DFT results

| formula | space group | case | functional | remark | result | experiment |
|---|---|---|---|---|---|---|
| alpha-Cs3Sb2Cl9 | P321 | -2.25% biaxial strain in the (11-20) plane, other dimensions held | PBE0@PBE | - | calculated band gap E_g 3.67 eV | unstrained Cs3Sb2Cl9 (P321): optical gap 2.96 eV (powder, diffuse reflectance) |
| WSiC2 | P3m1 | under biaxial strain of +0.5% in the (0001) plane | PBEsol | - | V/N 11.6 Å^3/atom | - |
| CuSbOS | R3m | - | PBE | - | G_VRH 20.43 GPa; Young's modulus (Voigt–Reuss–Hill average) 55.90 GPa; single-crystal elastic constant C11 147.2 GPa; single-crystal elastic constant C12 118.3 GPa; single-crystal elastic constant C13 28.97 GPa | - |
| HgZnSiSe2S2 | P-4 | -3% biaxial strain in the (110) plane | PBE0 | - | calculated direct band gap 2.978 eV | - |
| HfZrO4 | P-4m2 | -1.5% biaxial strain in the (001) plane | r2SCAN | without LO-TO splitting | highest optical phonon frequency at Γ 699 1/cm | - |
| GeSiO4 | Cmmm | +1% uniaxial strain along [001] | PBEsol | - | a 6.061 Å; lattice constant b 6.124 Å; lattice parameter c 2.823 Å; mass per unit volume 5.221 g/cm3; mean NN distance 1.816 Å; min. O–1NN distance 1.799 Å | - |
| GaN | P-6m2 | - | SCAN | - | calculated band gap E_g 0.00 eV | GaN (wurtzite, P63mc): band gap 3.42 eV (300 K) |
| ordered CdS0.25Se0.25Te0.5 | P3m1 | P3m1 chemical order, 40% hetero-pairs | PBE | - | a 4.484 Å; lattice parameter c 14.69 Å; mass per unit volume 5.296 g/cm3; mean NN distance 2.690 Å | - |
| CsPbSnI5 | Fmmm | uniaxial strain ∥ [010]: +0.5% | revPBE+D3(BJ) | - | strain energy E_s 0.111 meV per atom; uniaxial normal stress (compression negative) 0.172 GPa | - |
| ordered Cd0.5Zn0.5S | P3m1 | under biaxial strain of -1.2% in the (0001) plane | AM05 | - | calculated band gap E_g 1.32 eV | - |
| ordered In0.5Ga0.25Al0.25N | I-4 | - | HSE06@PBE | - | calculated direct band gap 2.042 eV | - |
| cubic zinc indium sulfide | Fd-3m | - | PBEsol | - | formation energy per atom -0.67 eV atom⁻¹ | - |
| ZrPt3Se8 | P2/m | at p = 6 GPa | GFN1-xTB (tight binding) | - | calculated band gap E_g 0.00 eV | - |
| CoPd6Si | P4/mmm | - | LDA | - | net magnetization 0.00 μB per atom | - |
| Ba2ScNbSe6 | Fm-3m | - | MACE-MPA-0 (machine-learned potential) | - | V/N 28.1 Å^3/atom | - |
| Sr2ZrRuO6 | P4/mmm | - | SevenNet-0 (machine-learned potential) | - | V/N 13.7 Å^3/atom | - |
| MgCu2SnS4 | I-4 | +1.5% uniaxial strain along [001] | PBEsol | - | a 5.397 Å; lattice parameter c 11.18 Å; mass per unit volume 4.062 g/cm3; mean NN distance 2.328 Å; min. Sn–1NN distance 2.443 Å; distance from Sn to its farthest first-shell neighbor 2.443 Å | - |
| ordered InTe0.5Se0.25S0.25 | P3m1 | - | PBE+D3(BJ) | - | formation energy per atom -0.36 eV atom⁻¹ | - |
| ordered Sc0.5Al0.5N | P3m1 | - | PBE | - | V/N 12.6 Å^3/atom | - |
| rock salt lead telluride | - | uniaxial strain ∥ [001]: -2.4% | PBEsol | - | lowest zone-center optical phonon frequency (negative if imaginary) 40.68 1/cm | - |
| Sn2CGe | P3m1 | - | r2SCAN+D3(BJ) | - | V/N 21.8 Å^3/atom | - |
| TlScS2 | P63/mmc | under biaxial strain of -1% in the (0001) plane | PBEsol | - | lowest zone-center optical phonon frequency (negative if imaginary) 35.22 1/cm; ⟨ε_∞⟩ 9.585; polarization-averaged long-wavelength refractive index 3.096 | - |
| simple cubic bismuth | - | - | SCAN | - | near-Fermi-level density of states (DOS, window half-width ≈ 0.2 eV) 0.525 states/eV per atom; avg. Fermi velocity v_F 17.74 10⁵ m/s | - |
| lead metastannate | Pm-3m | in the unit cell of PbTiO3 | PBE | - | B_0 272 GPa | - |
| alpha-LiAlO2 | R-3m | - | GW (G₀W₀@PBE) | - | calculated direct band gap 9.364 eV | - |
| Mg2PI | P3m1 | - | PBE | - | formation energy per atom -0.82 eV atom⁻¹ | - |
| rock salt rubidium iodide | - | - | LDA | - | m_h* (harmonic average over directions) 0.874 m_e | - |
| ordered ZnSn0.5Ge0.5O3 | C2/m | uniaxial strain ∥ [001]: +1% | PBEsol | - | calculated direct band gap 1.490 eV | - |
| InH2F | P4/mmm | - | PBE | - | lowest zone-center optical phonon frequency (negative if imaginary) 70.37 1/cm | - |
| K2AgGaF6 | Fm-3m | - | LDA | - | calculated band gap E_g 1.90 eV | - |
| In2GaAs3 | I-4m2 | - | MACE-MPA-0 (machine-learned potential) | - | single-crystal elastic constant C44 34.26 GPa; polycrystalline Poisson's ratio ν (Hill average) 0.314; empirically estimated Vickers hardness 3.476 GPa; longitudinal sound speed in the polycrystalline material 4.030 km s⁻¹; aggregate shear-wave velocity V_S 2.099 km s⁻¹; elastic Debye temperature θ_D 230.9 K | - |
| PbSi2Ge3 | Cm | - | MACE-MPA-0 (machine-learned potential) | without LO-TO splitting | highest optical phonon frequency at Γ 312 1/cm | - |